Computed values

CuCr$_4$VS$_8$ in No. 216 ((001) plane strained biaxially by -1.5%) was studied in GGA-PBE (remark: not the ground state), where its net spin moment equals 0.71 Bohr magnetons per atom.
Pd$_3$La$_3$TlGa$_2$ in No. 174 was studied in GGA-PBE, where its ρ$_{calc}$ equals 8.502 g/cc, its ⟨d$_{NN}$⟩ equals 2.914 Å, its a-axis lattice constant equals 7.483 Å, its unit-cell parameter c equals 4.349 Å and its mean Pd-site bond distance (CN = 12) equals 3.180 Å.
Within PET-MAD-S 1.6 (machine-learned potential), SnSi4Ge5 in I-4 (+0.5% uniaxial strain along [001]) is found to have a mean atomic volume of 22.7 A^3/atom.
Within r2SCAN meta-GGA, Zn$_6$MnO$_8$ in No. 225 is found to have a mean atomic volume of 10.2 A^3/atom.
Cu$_6$PtGa in No. 123 ((110) plane strained biaxially by -2%) was studied in GGA-PBE, where its a-axis lattice constant equals 3.766 Å, its unit-cell parameter c equals 7.173 Å, its ρ$_{calc}$ equals 10.55 g/cc, its ⟨d$_{NN}$⟩ equals 2.587 Å, its minimum distance from Pt to its nearest neighbors equals 2.606 Å and its d$_{max}$ from Pt to its first coordination shell equals 2.719 Å.
Within WC, rocksalt TiN (at the lattice parameters of GaN) is found to have a density of states within about 0.2 eV of the Fermi energy of 0.418 states/eV per atom, an average band velocity magnitude at E$_F$ of 7.099 10⁵ m/s, a Voigt–Reuss–Hill shear modulus of 186.5 GPa, a Young's modulus (Voigt–Reuss–Hill average) of 453.8 GPa, an elastic stiffness c11 of 562.9 GPa and an elastic stiffness c12 of 119.1 GPa. Experimentally, unstrained TiN (Fm-3m) has a shear modulus of 173 GPa (Brillouin scattering) and a Young's modulus of 440 GPa. Experimentally, unstrained TiN (cubic, Fm-3m) has a C11 of 625 GPa and a C12 of 171 GPa.
NbCoSi$_2$ in No. 123 was studied in GGA-PBE, where its mean atomic volume equals 13.3 A^3/atom.
A sheet of Sc2SeTe2 (+2% uniaxial strain in its plane, at right angles to a shortest lattice vector) was studied in GGA-PBEsol, where its VBM depth below vacuum equals 5.36 eV.
CuPt-ordered GaAlAs$_2$ (-2.25% strain along [0001], no Poisson relaxation) was studied in GFN1-xTB (tight binding), where its lowest zone-centre optic mode frequency (negative when imaginary) equals 38.86 1/cm.
Within GGA-PBEsol, W$_4$MoC$_5$ in No. 8 (external pressure of 20 GPa) is found to have a density of states within about 0.2 eV of the Fermi energy of 0.154 states/eV per atom.
ScInN$_2$ in No. 59 was studied in GGA-PBE, where its mean atomic volume equals 12.2 A^3/atom.
A15 V3Ga in Pm-3n (at 8 GPa) was studied in GGA-PBE, where its electronic density of states at the Fermi level N(E$_F$) equals 2.076 states/eV per atom.
Within r2SCAN meta-GGA, AuCu3-type YSn$_3$ in No. 221 (-3.6% strain along [111], no Poisson relaxation) is found to have an average band velocity magnitude at E$_F$ of 7.644 10⁵ m/s, a total energy per atom referenced to zero strain of 11.11 meV/atom and an axial stress under uniaxial loading (tensile positive) of -4.060 GPa.
hexagonal BN ((0001) plane strained biaxially by -1%) was studied in rev-vdW-DF2, where its lowest zone-centre optic mode frequency (negative when imaginary) equals 34.26 1/cm.
Within DFT-LDA, SiO$_2$ in No. 180 is found to have a mean atomic volume of 13.4 A^3/atom. In experiments on it, the volume is 13.23 Å³/atom (diffraction).
Within GGA-PBE, fluorite-type Al$_2$Cu in No. 225 ((001) plane strained biaxially by -3%) (remark: without LO-TO splitting) is found to have an ω$_{max}$(Γ) of 319 1/cm.
Within GGA-PBE, La$_3$TaO$_7$ in No. 65 ((001) plane strained biaxially by -0.5%) (remark: doubtful) is found to have an electron effective mass m* of 0.90 m_0.
Within EAM (force field), TiCu in P63/mmc (remark: doubtful: it relaxed to a cell whose proportions differ from the given one's by over 8%; without LO-TO splitting) is found to have an ω$_{max}$(Γ) of 284 1/cm.
Within GGA-PBEsol, Al$_2$InGaO$_6$ in No. 187 is found to have an electron effective mass m* of 0.27 m_0.
AlIn2GaN4 in Cm (+0.75% shear strain between [010] and [100]) was studied in GGA-PBE, where its m$_h$* (harmonic average over directions) equals 0.274 m_0, its total energy per atom referenced to zero strain equals 0.164 meV/atom and its τ$_{shear}$ equals 0.521 GPa.
Within r2SCAN+rVV10, ScInCS in No. 156 is found to have an electron effective mass m* of 1.27 m_0.
Within PET-MAD-S 1.6 (machine-learned potential), GeSi$_2$O$_6$ in No. 5 is found to have a mean atomic volume of 13.0 A^3/atom.
Within GGA-PBE, Al4P3As in Cm (+2.4% biaxial strain in the (001) plane) is found to have a static ε$_r$ of 11.0.
Within PW91, zincblende SiC (external pressure of 10 GPa) is found to have a static ε$_r$ of 10.1. In the lab, SiC (3C, F-43m) at ambient pressure shows a static permittivity of 10.